Computed values

## MoSn2 (P6222)
PET-OMAD-S (machine-learned potential) results
enthalpy of formation: 0.1 eV per atom

## rhombohedral PbSiCSn (R3m)
MS2 results
remark: doubtful: it includes the strain energy of another functional's geometry
enthalpy of formation: 0.2 eV per atom

## Mn3GaN (Pm-3m), spins ferromagnetic
DFT-r2SCAN results
remark: doubtful: it includes the strain energy of another functional's geometry
enthalpy of formation: -0.1 eV per atom

## Co3BN3 (P4/mmm)
SevenNet-0 (machine-learned potential) results
remark: not the ground state
enthalpy of formation: 0.2 eV per atom

## hexagonal TaCo6GeSi (P-6)
DFT-PBEsol results
enthalpy of formation: -0.1 eV per atom

## MgZnHf2O6 (R3)
MACE-MPA-0+D3(BJ) (machine-learned potential) results
enthalpy of formation: -3.1 eV per atom

## cubic Zr2SrBaO6 (Fm-3m)
DFT-PBEsol results
enthalpy of formation: -3.4 eV per atom

## tetragonal Ru2LaP2 (I4/mmm)
DFT (LDA) results
remark: doubtful: it includes the strain energy of another functional's geometry
enthalpy of formation: -1.1 eV per atom

## trigonal ZnCdSSe (P3m1)
DFT-PBEsol results
enthalpy of formation: -0.6 eV per atom

## hexagonal CuTi (P-6m2)
DFT (LDA) results
remark: doubtful: it includes the strain energy of another functional's geometry
enthalpy of formation: 0.1 eV per atom
experiment: CuTi (P4/nmm): formation enthalpy = -22.25 kJ/mol (calorimetry)

## orthorhombic Al8LaCa (Cmmm)
PET-OMat-S (machine-learned potential) results
enthalpy of formation: -0.3 eV per atom

## orthorhombic rubidium tetrafluoroborate (RbBF4) (Cmcm)
SevenNet-0+D3(BJ) (machine-learned potential) results
enthalpy of formation: -3.0 eV per atom
experiment: RbBF4 (Pnma): formation enthalpy = -1880 kJ/mol

## tetragonal Ti2CuRu (P4/mmm)
rev-vdW-DF2 results
enthalpy of formation: -0.4 eV per atom

## Mn3InN (Pm-3m)
SCAN results
remark: doubtful
enthalpy of formation: -0.3 eV per atom

## ScGa2AlS6 (R3)
DFT-r2SCAN results
remark: doubtful: it includes the strain energy of another functional's geometry
enthalpy of formation: -1.1 eV per atom

## monoclinic Zn2HgCdTe4 (Cm)
DFT-PBEsol results
remark: doubtful: it includes the strain energy of another functional's geometry
enthalpy of formation: -0.4 eV per atom

## spinel Cr2ZnSe4
PET-OMat-S (machine-learned potential) results
enthalpy of formation: -0.6 eV per atom

## cubic AlIr4Ti (F-43m)
r2SCAN+rVV10 results
remark: doubtful: it includes the strain energy of another functional's geometry
enthalpy of formation: -0.2 eV per atom

## C2SiN4 (I-42d)
PET-MAD-S 1.6 (machine-learned potential) results
enthalpy of formation: 0.2 eV per atom

## Hg5Se4Te (I-4m2)
DFT-r2SCAN results
remark: doubtful: it includes the strain energy of another functional's geometry
enthalpy of formation: -0.2 eV per atom

## orthorhombic Ni3FeMn2 (Pmmm)
vdW-DF-cx results
remark: doubtful: it includes the strain energy of another functional's geometry
enthalpy of formation: 0.0 eV per atom

## glaserite-type NaK3Se2O8
LAK results
enthalpy of formation: -1.6 eV per atom

## tetragonal VTiBa2O6 (P4/mmm)
DFT (LDA) results
remark: doubtful: it includes the strain energy of another functional's geometry
enthalpy of formation: -3.5 eV per atom

## tetragonal SnHfSe4 (I-4)
MACE-MPA-0 (machine-learned potential) results
enthalpy of formation: -0.6 eV per atom

## Ga2PAs (F-43m)
MACE-MPA-0 (machine-learned potential) results
enthalpy of formation: -0.4 eV per atom

## rhombohedral In2Ni4MnSc (R-3m)
MACE-MPA-0 (machine-learned potential) results
enthalpy of formation: -0.3 eV per atom

## orthorhombic InB6P7 (Fmm2)
PBE+D3 results
enthalpy of formation: 0.1 eV per atom

## trigonal Hf2N2S (P-3m1)
DFT-PBE results
enthalpy of formation: -1.8 eV per atom

## rhombohedral FeLiC2O6 (R32)
PBE+D2 results
remark: doubtful: it includes the strain energy of another functional's geometry
enthalpy of formation: -1.5 eV per atom

## hexagonal CoBN2 (P-6m2)
DFT (LDA) results
remark: doubtful: it includes the strain energy of another functional's geometry
enthalpy of formation: 0.0 eV per atom

## hexagonal ordered W0.5Mo0.5Se2 (P-6m2)
optB88-vdW results
enthalpy of formation: -0.6 eV per atom

## tetragonal TiZrHf2O8 (I-42m)
MACE-MPA-0+D3(BJ) (machine-learned potential) results
enthalpy of formation: -3.6 eV per atom